First-principles data

1. Ti$_4$C (space group Pm$\bar{3}$m): hybrid DFT (HSE06) theoretical band gap 0.0 eV
2. Ni$_3$Sn (space group P6$_3$/mmc): revTPSS V/N 12 Å³ per atom [measured: volume = 12.89 Å³/atom (diffraction)]